Simulation summary

* 2H-AlP, (101̄0) surface, 10.0 Å slab: r²SCAN+D4 E_vac − E_VBM 5.92 eV
* chalcopyrite CdGeAs2 [I-42d], (110) surface, 16.8 Å film: PBEsol E_vac − E_VBM 4.94 eV
* Na₄ZrCO₆ [C2], (100) surface, 9.3 Å slab: PBE E_vac − E_VBM 4.35 eV
* 2H-SiC [P6₃mc], (101̄0) surface, hydrogen-terminated film, 8.0 Å thick: PBEsol E_vac − E_VBM 4.95 eV
* alpha-GeSe, atomically thin sheet, layer count 3: LDA E_vac − E_VBM 4.85 eV; vs experimental value: GeSe (orthorhombic layered, Pnma): ionisation energy 5.48 eV (XPS)
* In3GaSe4 [Cm], sheet, 2 layers: PBE+D3(BJ) (remark: doubtful) E_vac − E_VBM 5.69 eV
* InAl₂PAs₂ [I4̄m2], (100) surface, 8.1 Å slab: HSE06@PBE E_vac − E_VBM 5.56 eV
* Zr₂TiSnN₄Cl₄ [Fmm2], atomically thin sheet, 1-layer slab: PBE+D3(BJ) E_vac − E_VBM 6.61 eV
* SnGeSTe [R3m], (112̄0) surface, 4.2 Å slab: LDA E_vac − E_VBM 5.02 eV
* rock-salt BaO, (001) surface, 13.7 Å slab: HSE06@PBE E_vac − E_VBM 4.27 eV; vs experimental value: BaO (Fm-3m): ionisation energy 5 eV (photoemission threshold)
* Al₆TeS₂Se₃, atomically thin sheet: PBEsol+D3(BJ) (remark: doubtful) E_vac − E_VBM 5.73 eV
* demicheleite-(I) (BiSI) [Pnma], (010) surface, 6.2 Å slab: PBE E_vac − E_VBM 5.18 eV; vs experimental value: BiSI (Pnma): ionisation energy 6.1 eV (approximate; BiOI contamination observed on sample surface)
* LaYO₃ [P2₁/m], (010) surface, 7.5 Å slab: WC E_vac − E_VBM 4.09 eV
* t-HfO₂, (100) surface, 3.6 Å slab: LDA E_vac − E_VBM 6.49 eV
* Al₅GaN₆, thin (101̄0)-oriented layer, ~9 Å thick ({11-20} of the parent hexagonal lattice): LDA E_vac − E_VBM 6.14 eV
* HfSiC₂ [P6₃mc], (112̄0) surface, 6.6 Å slab: PBEsol E_vac − E_VBM 3.74 eV